- CoNi3Si8 (Pm-3m), Bi substituting for Si, 1 in 16: PBE cell length a 5.514 Å, mean dopant–neighbour distance over the 4 closest atoms 2.525 Å, lattice volume change on a per-atom basis 6.247 %
- HgZnSe2 (P3m1), Ga substituting for Zn (site 2 of 2), 1 in 8: PBE cell length a 4.249 Å, c 14.04 Å, mean dopant–neighbour distance over the 4 closest atoms 2.556 Å, lattice volume change on a per-atom basis 1.126 %
- orthorhombic zirconium diphosphide (Pnma): PBEsol cell length a 6.413 Å, lattice parameter b 3.479 Å, c 8.723 Å, calculated density 5.229 g/cc, nearest-neighbor distance averaged over all atoms 2.580 Å, shortest nearest-neighbor distance 2.367 Å [expt.: a = 6.505, b = 3.517, c = 8.757 Å (diffraction, on the paper's own axes), density = 5.098 g/cm³ (X-ray)]
- rhombohedral scandium orthoaluminate (R3c), Zr-for-Sc substitution (Zr_{Sc}), 25% Zr: r2SCAN cell length a 5.105 Å, c 13.14 Å, mean dopant–neighbour distance over the 6 closest atoms 2.180 Å, lattice volume change on a per-atom basis 1.190 %
- zinc-blende cadmium(II) selenide (F-43m): r2SCAN cell length a 6.143 Å [expt.: a = 6.081 Å (cubic)]
- orthorhombic SnGe3Si2N8 (Imm2): r2SCAN cell length a 5.785 Å, lattice parameter b 5.830 Å, c 8.220 Å
- HfRuP (P31m): r2SCAN cell length a 6.388 Å, c 3.780 Å
- orthorhombic In6P5As (C222), Ga-for-In substitution (Ga_{In}) (next to 1 As and 3 P), 1 in 12: r2SCAN cell length a 5.906 Å, lattice parameter b 17.68 Å, c 5.906 Å, mean dopant–neighbour distance over the 4 closest atoms 2.426 Å, lattice volume change on a per-atom basis -1.904 %
- orthorhombic Pt3Zn3Sn2 intermetallic (Pmm2), Al-for-Zn substitution (Al_{Zn}) (site 1 of 2), 8.33% Al: r2SCAN cell length a 4.817 Å, lattice parameter b 6.032 Å, c 4.613 Å, mean dopant–neighbour distance over the 12 closest atoms 2.895 Å, lattice volume change on a per-atom basis 0.424 %
- 3C-carborundum: PBEsol cell length a 4.364 Å [expt.: a = 4.348 Å (β (sphalerite), 298 K)]
- monoclinic Ti2Ta2Si3Ge (Pm), As-for-Ge substitution (As_{Ge}), 1 in 4: r2SCAN cell length a 4.682 Å, lattice parameter b 3.527 Å, c 7.572 Å, mean dopant–neighbour distance over the 8 closest atoms 2.762 Å, lattice volume change on a per-atom basis -0.060 %
- trigonal Ga2AlAs2Sb (P3m1): PBE cell length a 4.180 Å, c 10.25 Å
- Rb3Cr2Cl9 (P63/mmc), Re substituting for Cr, 1 in 4: r2SCAN cell length a 7.052 Å, c 17.68 Å, mean dopant–neighbour distance over the 6 closest atoms 2.396 Å, lattice volume change on a per-atom basis 0.237 %
- LiZnSb (Pmmn), Sr substituting for Li, under +0.5% of biaxial strain in the (100) plane, 1 in 8: PBE cell length a 4.506 Å, lattice parameter b 4.329 Å, c 6.815 Å, mean dopant–neighbour distance over the 9 closest atoms 3.221 Å, lattice volume change on a per-atom basis 4.835 %
- 1T-titanium(IV) selenide (P-3m1), S-for-Se substitution (S_{Se}), 1 in 18: r2SCAN+D3(BJ) cell length a 3.526 Å, c 6.039 Å, mean dopant–neighbour distance over the 3 closest atoms 2.412 Å, lattice volume change on a per-atom basis -0.594 %
- hafnium(IV) telluride, freestanding sheet: PBEsol cell length a 3.870 Å, geometric thickness (center to center of the outermost atoms) 3.565 Å
- CdZnSeTe (P3m1), Ga substituting for Zn (next to 1 Se and 3 Te), 1 in 8: PBE cell length a 4.380 Å, c 14.41 Å, mean dopant–neighbour distance over the 4 closest atoms 2.679 Å, lattice volume change on a per-atom basis 1.435 %
- zinc thioindate, Al-for-Zn substitution (Al_{Zn}) in a sheet, 1 in 4: PBEsol cell length a 3.848 Å, geometric thickness (center to center of the outermost atoms) 9.515 Å, mean dopant–neighbour distance over the 3 closest atoms 2.259 Å, relative variation of the area per atom -0.542 %
- YSc2GaN4 (I-4m2): PBE cell length a 4.613 Å, c 9.095 Å, calculated density 5.227 g/cc, nearest-neighbor distance averaged over all atoms 2.244 Å, average distance from Y to its 6 nearest neighbors 2.322 Å
- rhombohedral bismuth iron oxide (R3c), Sn-for-Bi substitution (Sn_{Bi}), 1 in 6: PBEsol cell length a 5.504 Å, c 13.73 Å, mean dopant–neighbour distance over the 6 closest atoms 2.142 Å, lattice volume change on a per-atom basis -0.817 %
- tetragonal barium manganese germanide (BaMnGe) (P4/nmm): LDA (remark: doubtful: this method may have relaxed the cell to another structure than the given one) cell length a 3.945 Å, c 10.00 Å, calculated density 5.651 g/cc, nearest-neighbor distance averaged over all atoms 2.676 Å, shortest nearest-neighbor distance 2.383 Å [expt.: a = 4.507 Å (powder, neutron diffraction at low temperature)]
- CuGaSe2 (P-4m2), Zn substituting for Ga, 1 in 8: PBEsol cell length a 3.915 Å, c 5.582 Å, mean dopant–neighbour distance over the 4 closest atoms 2.440 Å, lattice volume change on a per-atom basis -0.431 %
- monoclinic zirconium chloride (P2/c): PBE+D3(BJ) cell length a 6.300 Å, lattice parameter b 7.372 Å, c 6.195 Å, calculated density 2.841 g/cc, nearest-neighbor distance averaged over all atoms 2.392 Å, conventional unit-cell parameter β 108.8 degrees [expt.: a = 6.361, b = 7.407, c = 6.256 Å (X-ray diffraction, on the paper's own axes), density = 2.8 g/cm³ (monoclinic)]
- Rb2Pd3Se4 (Fddd): PBEsol cell length a 6.347 Å, lattice parameter b 11.07 Å, c 26.92 Å, calculated density 5.659 g/cc, nearest-neighbor distance averaged over all atoms 2.708 Å, shortest nearest-neighbor distance 2.453 Å [expt.: a = 11.075, b = 27.094, c = 6.355 Å (orthorhombic Fddd, layered kagome, powder XRD, on the paper's own axes)]
- tetragonal barium platinum silicide (BaPtSi3) (I4mm), Co-for-Pt substitution (Co_{Pt}), 1 in 5: PBEsol cell length a 4.352 Å, c 9.955 Å, mean dopant–neighbour distance over the 5 closest atoms 2.305 Å, lattice volume change on a per-atom basis -1.653 %
- 2H-SiGe: r2SCAN cell length a 3.902 Å, c 6.452 Å
- trigonal lead silicide (PbSi11) (P3m1), As-for-Si substitution (As_{Si}) (site 5 of 11), 1 in 44: PBEsol cell length a 3.908 Å, c 19.33 Å, mean dopant–neighbour distance over the 4 closest atoms 2.448 Å, lattice volume change on a per-atom basis 0.092 %
- hexagonal InAu2Bi intermetallic (P-6m2), Ag-for-In substitution (Ag_{In}), 12.5% Ag: r2SCAN cell length a 4.429 Å, c 5.640 Å, mean dopant–neighbour distance over the 6 closest atoms 2.918 Å, lattice volume change on a per-atom basis -0.688 %
- 2H-MoSSe (P63mc), Br-for-S substitution (Br_{S}), 1 in 8: r2SCAN+D3(BJ) cell length a 3.245 Å, c 12.73 Å, mean dopant–neighbour distance over the 3 closest atoms 2.632 Å, lattice volume change on a per-atom basis 1.312 %
- rock-salt rubidium hydride: PBEsol cell length a 5.926 Å, calculated density 2.760 g/cc, nearest-neighbor distance averaged over all atoms 2.963 Å, shortest nearest-neighbor distance 2.963 Å [expt.: a = 6.05 Å (powder, 300 K), density = 2.6 g/cm³ (rock salt, direct determination)]
- tetragonal beryllium zinc oxide (BeZnO2) (I-42d): PBE cell length a 4.299 Å, c 7.995 Å, calculated density 4.782 g/cc, nearest-neighbor distance averaged over all atoms 1.752 Å, shortest nearest-neighbor distance 1.671 Å
- rhombohedral strontium hafnium oxide (Sr2Hf7O16) (R-3), Sc-for-Hf substitution (Sc_{Hf}) (6-fold site), 1 in 7: PBE cell length a 6.409 Å, c 26.85 Å, mean dopant–neighbour distance over the 6 closest atoms 2.138 Å, lattice volume change on a per-atom basis 0.492 %